Simulation summary

magnesium tin sulfide Mg2SnS4 (I-4, tetragonal) by r2SCAN+rVV10 → atomic volume 24.2 Å³ per atom
erbium aluminum nitride Er2Al3N5 (R-3m, rhombohedral) by DFT (r2SCAN) → atomic volume 10.3 Å³ per atom
Ca2NiCoN2 (P42/mnm) by DFT-PBEsol → atomic volume 14.3 Å³ per atom
CoSbF6 (P3, trigonal) by r2SCAN+U+rVV10 → atomic volume 13.3 Å³ per atom
YCuO3 (Pnma) by SCAN → atomic volume 11.2 Å³ per atom
VPdCuP2 (Pnma) by r2SCAN+rVV10 → atomic volume 13.5 Å³ per atom
MgAl2C4N8 (R-3m, rhombohedral) by r2SCAN+rVV10 → atomic volume 11.4 Å³ per atom
CuRh2O4 (Pnma) by r2SCAN+U → atomic volume 10.7 Å³ per atom [measured: CuRh2O4 (I41/amd): volume = 10.76 Å³/atom (295 K, diffraction)]
Bi2YSbTe6 (C2/m, monoclinic) by r2SCAN+rVV10 → atomic volume 34.8 Å³ per atom
barium strontium hafnium nitride BaSrHf2N4 (P4mm, tetragonal) by DFT (r2SCAN) → atomic volume 17.3 Å³ per atom
Mn4Ni3Ga intermetallic (P4/mmm, tetragonal) by DFT (r2SCAN) → atomic volume 12.9 Å³ per atom
Zn2KPo2 (P2/c, monoclinic) by DFT (r2SCAN) → atomic volume 32.3 Å³ per atom
Ta2O5 (I41/amd) by DFT (r2SCAN) → atomic volume 13.8 Å³ per atom [measured: Ta2O5 (Pmmm): volume = 12.73 Å³/atom (diffraction)]
lithium copper aluminum telluride LiCu5Al6Te12 (P222_1, orthorhombic) by DFT (r2SCAN) → atomic volume 27.8 Å³ per atom
NbP2Se7 (R-3c) by r2SCAN+rVV10 → atomic volume 27.1 Å³ per atom
CuAg2PO4 (P2_1, monoclinic) by r2SCAN+rVV10 → atomic volume 11.9 Å³ per atom
Ti2MnIr intermetallic (Pm, monoclinic) by DFT (r2SCAN) → atomic volume 15.2 Å³ per atom
vanadium molybdenum oxide V4Mo3O19 (P2_1/m, monoclinic) by r2SCAN+rVV10 → atomic volume 12.4 Å³ per atom
In2Ge2Te (I4_1/amd, tetragonal) by r2SCAN+rVV10 → atomic volume 30.4 Å³ per atom
niobium germanide NbGe2 (Fddd, orthorhombic), NSP calculation by DFT (r2SCAN) → atomic volume 16.3 Å³ per atom
Bi2GeSe5 (P2_1/m, monoclinic) by r2SCAN+rVV10 → atomic volume 28.0 Å³ per atom
Sr4O6S2 (P1, triclinic) by DFT (r2SCAN) → atomic volume 18.0 Å³ per atom
iron aluminum antimonide Fe2AlSb (P4/mmm, tetragonal) by r2SCAN+rVV10 → atomic volume 13.9 Å³ per atom
CdSrFr2At6 (P-3m1, trigonal) by r2SCAN+rVV10 → atomic volume 48.4 Å³ per atom
Al4GeO8 (C2/m, monoclinic) by hybrid DFT (HSE06) → atomic volume 9.9 Å³ per atom
TiMn3Co2Zn4Li2O16 (P2_1, monoclinic) by r2SCAN+U → atomic volume 9.8 Å³ per atom
calcium ruthenium oxide Ca2RuO5 (C2/c, monoclinic) by DFT (r2SCAN) → atomic volume 12.8 Å³ per atom
yttrium bismuth chloride Y2BiCl (P6_3/mmc, hexagonal) by DFT (r2SCAN) → atomic volume 26.5 Å³ per atom
indium thorium molybdenum nitride InThMo2N5 (P3, trigonal) by DFT (r2SCAN) → atomic volume 13.2 Å³ per atom
Be5Ni8Mn2Ba2SiAs4 (I4/mmm, tetragonal) by DFT (r2SCAN) → atomic volume 14.5 Å³ per atom
barium yttrium sulfide Ba2Y2S5 (Pmc2_1, orthorhombic) by DFT (r2SCAN) → atomic volume 27.4 Å³ per atom
lithium nickel gallium oxide LiNi2Ga3O7 (C2/m, monoclinic) by r2SCAN+U → atomic volume 11.3 Å³ per atom